{"compound": "CaF2", "space_group": "Pnma", "system": "pH: 7", "method": "a Pourbaix diagram (r²SCAN, with tabulated energies of ions and oxides)", "Pourbaix decomposition energy at pH 7 and 1.23 V [eV atom⁻¹]": 0.19, "proportion of atoms other than O and H forming aqueous or gaseous species at 1.23 V and pH 7 [%]": 100, "Pilling–Bedworth ratio for the O-containing solids formed at pH 7 and 1.23 V": 0.0}
{"compound": "AlUGe2", "space_group": "No. 123", "method": "r2SCAN", "B0 [GPa]": 92}
{"compound": "Ga2Si2O7", "space_group": "No. 14", "method": "r²SCAN0", "formation energy [eV atom⁻¹]": -2.64}
{"compound": "wurtzite-derived MgGeN2", "method": "r²SCAN+rVV10", "net magnetic moment μ [μB/atom]": 0.00}
{"compound": "Ga2Ta5C3", "space_group": "No. 166", "method": "PBEsol", "net magnetic moment μ [μB/atom]": 0.00}
{"compound": "Fe9Co7", "space_group": "Pm-3m", "system": "(110) surface", "method": "r2SCAN", "remark": "on the Fe5Co3 side of (110), with the saddle 0.04 eV below the gas", "r²SCAN barrier height Eb for dissociative chemisorption of gaseous H2O [eV]": 0.00}
{"compound": "MgCu2-type Al2Sr", "space_group": "No. 227", "system": "(331) surface plane", "method": "r2SCAN", "work function [eV]": 2.86}
{"compound": "Bi2TlAu2", "space_group": "No. 139", "method": "r2SCAN", "mean atomic volume [Å³ per atom]": 27.1}
{"compound": "ZnP2", "space_group": "P41212", "method": "DD-r²SCANH with spin-orbit coupling", "calculated band-gap energy [eV]": 2.19, "measured": "band gap = 2.18 eV (single crystal, 293 K)"}
{"compound": "SnRu32Mg31P32", "space_group": "No. 8", "method": "r2SCAN", "net magnetic moment μ [μB/atom]": 0.00}
{"compound": "cubic perovskite ZrBaO3", "system": "neutral vacancy on the oxygen sublattice, O-rich", "method": "r2SCAN", "E_form [eV]": 7.01}
{"compound": "Ga5ZnIr6", "space_group": "No. 71", "method": "r²SCAN, harmonic", "lowest Γ-point optical phonon frequency (r2SCAN, negative if imaginary) [cm⁻¹]": 82, "r2SCAN maximum zone-center phonon frequency without the nonanalytic correction [cm⁻¹]": 239, "softest cell-doubling zone-boundary phonon in r2SCAN (imaginary frequencies given as negative) [cm⁻¹]": 54, "r2SCAN imaginary soft-mode frequency (most negative value, 0 if none) [cm⁻¹]": 0, "maximum phonon frequency (r2SCAN) [cm⁻¹]": 264, "r²SCAN mean phonon frequency [cm⁻¹]": 155}